DFT results

- Pd8Pt2NbTa in C2/m, +1.5% [100] uniaxial strain: DFT-LDA density of states within about 0.4 eV of the Fermi level 0.669 states/eV per atom
- NbPd2 in Fmmm: SOGGA volume 15.4 Å³ per atom
- Sc2YS3 in P-3m1: WC+SOC density of states within about 0.2 eV of the Fermi level 0.505 states/eV per atom
- Sr2Ag2LiNaS4 in Cm: optB88-vdW hole mass (harmonic mean over directions) 0.574 m_e
- Zr2S in Cmcm: HSEsol volume 19.7 Å³ per atom
- InCsO2 in R-3m: GGA-PBEsol static permittivity 14.6
- Nowotny–Juza lithium zinc nitride, +1% [111] uniaxial strain: GW (G0W0@PBEsol) computed band gap 1.44 eV [experiment: unstrained LiZnN (F-43m): band gap = 1.91 eV (at an unstated temperature)]
- NaAlSiO4 in I-4: SCAN+rVV10 (remark: doubtful) hole mass (harmonic mean over directions) 5.426 m_e
- GaCoMn2 in P4mm: HSE06 hybrid DFT (remark: doubtful: it relaxed to a cell whose proportions differ from the given one's by over 8%) energy of formation -0.12 eV per atom
- ScLu3B8 in P6/mmm, (11-20) biaxial strain, ε = -1%: r2SCAN meta-GGA volume 10.7 Å³ per atom
- scandium oxide in P6_3/mmc, constrained to the In2O3 lattice: DFT-LDA lowest optical phonon at the zone centre (negative if imaginary) 42.11 cm⁻¹
- TiTa2Cr in P4/mmm: HSE06 hybrid DFT computed band gap 0.00 eV
- tungsten disilicide in Fmmm: HSE06 hybrid DFT computed band gap 0.00 eV [experiment: WSi2 (hexagonal, P6222): band gap = 0.4 eV (film, from temperature dependence of resistivity, resistivity versus temperature)]
- PbSrSSe in P4/mmm: GGA-PBEsol volume 27.6 Å³ per atom
- indium arsenate in I4_1/a: PET-OMAD-S (machine-learned potential) (remark: without LO-TO splitting) top optical phonon 771 cm⁻¹
- MoSnTe4 in P-6m2: DFT-LDA energy of formation -0.09 eV per atom
- RhAg2KF6 in R-3, constrained to the RbAg2RhF6 lattice: sX-LDA computed band gap 4.09 eV
- LiNO3 in R32: r2SCAN meta-GGA volume 9.9 Å³ per atom
- Pt3Ir6ZrHf2 in C2/m, (001) biaxial strain, ε = -1.5%: PET-OMat-S (machine-learned potential) lowest optical phonon at the zone centre (negative if imaginary) 86.55 cm⁻¹
- AlGa2AsSe3 in Cm: r2SCAN meta-GGA computed band gap 0.78 eV
- HgBeGeTe4 in I-4: GGA-PBEsol bulk modulus 35 GPa
- Y2C electride in R-3m, +0.8% biaxial strain in the (0001) plane: HSE06 hybrid DFT density of states within about 0.2 eV of the Fermi level 0.544 states/eV per atom, mean Fermi velocity 2.068 10⁵ m/s, energy relative to the unstrained cell 1.713 meV/atom, mean in-plane stress, positive in tension 1.556 GPa
- LiScC in F-43m, +2% uniaxial strain along [111], other dimensions held: DFT-LDA energy relative to the unstrained cell 2.567 meV/atom, uniaxial stress, positive in tension 3.554 GPa
- Pt2Te in P6_3/mmc: r2SCAN-L density of states within about 0.2 eV of the Fermi level 0.510 states/eV per atom